DFT results

cubic NaSrMnH$_{6}$ (space group No. 216) by HSE06 hybrid DFT → calculated band gap 2.7 eV
NiVSe4 (space group Cm) by r2SCAN+rVV10 → elastic tensor component C$_{46}$ -9.0 GPa
MnB2O4 (space group P21/c) by r2SCAN+U → m$_{h}$* along b 5.5 m_e, m$_{h}$* normal to the bc plane 7.7 m_e
La3YNi4 (space group Pmm2) by r2SCAN meta-GGA → formation energy from the elements -0.3 eV atom⁻¹
hexagonal Y$_{3}$Mg$_{7}$Ru (space group No. 194) by r2SCAN meta-GGA → reflectance at 450 nm 61 %, reflectance at 550 nm 64 %, reflectance at 633 nm 69 %, reflectance at 650 nm 70 %
cubic YPt$_{4}$Cu (space group No. 216) by r2SCAN meta-GGA → formation energy from the elements -0.7 eV atom⁻¹
K2ZnF4 (space group I4/mmm) by r2SCAN meta-GGA → ratio of bulk to shear moduli (K/G) 2.23, longitudinal sound velocity v$_{L}$ 4.98 km/s, v$_{t}$ 2.64 km/s, mean sound speed 2.95 km/s, T$_{Debye}$ 354 K, amorphous limit of the lattice thermal conductivity 0.93 W/mK
rhombohedral Sc$_{2}$Zn$_{16}$Al (space group No. 160) by r2SCAN meta-GGA → unscreened Drude ħω_p 4.19 eV, lowest unscreened intraband plasma energy over electric-field directions 4.03 eV, lowest bulk plasmon energy 12.88 eV, solar absorptance α$_{s}$ (opaque) 36 %, visible light transmission (VLT) through a 10 nm film 13 %, hyperbolic bandwidth 0.00 eV
trigonal La$_{2}$Au$_{2}$SnGe (space group No. 156) by r2SCAN meta-GGA → calculated band gap 0.0 eV
cubic Fr$_{2}$NbCl$_{6}$ (space group No. 225) by r2SCAN+rVV10 → Nb spin moment magnitude (with SOC) 0.64 μB, total spin moment M$_{spin}$ with spin–orbit coupling (SOC) 1.00 μB per formula unit
orthorhombic LiAgMgBr$_{4}$ (space group No. 74) by HSE06 hybrid DFT → calculated direct gap E$_{g}$^dir 4.13 eV, calculated band gap with SOC 4.07 eV
cubic Sr$_{4}$CuTi$_{3}$O$_{12}$ (space group No. 229) by r2SCAN meta-GGA → avg. spin mag. moment per Cu (own + induced) 1.4 μB
SrCu2GeS4 (space group Pmn21) by r2SCAN shifted to the HSE06 gap → refractive index along the a axis at 589 nm 2.67, refractive index n$_{b}$ at 589 nm 2.64, index of refraction along c at a wavelength of 589 nm 2.73
beta-silver aluminium oxide by r2SCAN shifted to the HSE06 gap → refractive index along the a axis at 589 nm 1.94, refractive index n$_{b}$ at 589 nm 1.93, index of refraction along c at a wavelength of 589 nm 1.95
tetragonal VPd$_{6}$Bi (space group No. 123) by r2SCAN meta-GGA → density of states at the Fermi level with spin-orbit coupling 0.58 per eV per atom
hexagonal FeGaCm$_{3}$S$_{7}$ (space group No. 173) by r2SCAN meta-GGA → Fe-site V$_{zz}$ 15.3 ×10²¹ V/m², η of the EFG at Fe 0.24, Ga-site V$_{zz}$ -0.30 ×10²¹ V/m², η of the EFG at Ga 0.19, unsigned quadrupole coupling constant (QCC) of Ga 1.25 MHz, highest NQR transition frequency for Ga 0.628 MHz
Hf4PtGa3 (space group Pmm2) by r2SCAN meta-GGA → volume per atom 19 A^3/atom
tetragonal ScIr$_{2}$Ga$_{2}$ (space group No. 127) by r2SCAN meta-GGA → relative change in magnetic moment per unit volumetric strain, (dM/M)/(dV/V) 1.24, bulk modulus (K) 190 GPa
ZnSc3N2 (space group P63/mmc) by r2SCAN meta-GGA → ħω_p 3.00 eV, root-mean-square Fermi velocity 3.10 ×10⁵ m/s, ρλ 20.1 ×10⁻¹⁶ Ω m², minimum plasma energy ħω_p 1.41 eV, largest principal plasma frequency 3.54 eV, ρ$_{0λ}$ along the best axis 15.0 ×10⁻¹⁶ Ω m²
spinel CdAl2S4 (space group Fd-3m) by r2SCAN meta-GGA → energy above the convex hull 23 meV atom⁻¹, cohesive energy per atom 4.01 eV atom⁻¹, theoretical density 3.58 g/cm³; vs lab value: density = 3.65 g/cm³ (spinel, phase made at high pressure)
orthorhombic CoMoSeO$_{6}$ (space group No. 18) by r2SCAN+U+rVV10 → AFM ordering temperature (T$_{N}$) 15 K, magnetic transition temperature from mean-field theory (MFT) 38 K, Θ$_{CW}$ -46 K, spin-wave bandwidth 6.7 meV, largest spin-wave velocity 2.5 km/s
Ta3MnGa2C2 (space group P3m1) by r2SCAN meta-GGA → volume per atom 14 A^3/atom
ScF3 (space group P6/mmm) by r2SCAN meta-GGA → band gap pressure coefficient 66.0 meV/GPa, calculated change in band gap per unit volumetric strain -4.72 eV, calculated dE_g^dir/d ln V -5.31 eV, bulk modulus (K) 71.5 GPa; vs lab value: ScF3 (Pm-3m): bulk modulus = 61 GPa (290 K, neutron powder diffraction)
orthorhombic La$_{2}$PdPt (space group No. 38) by r2SCAN meta-GGA → average Bader volume of La 22.6 Å3, average Bader volume of Pd 26.9 Å3, average Bader volume of Pt 29.7 Å3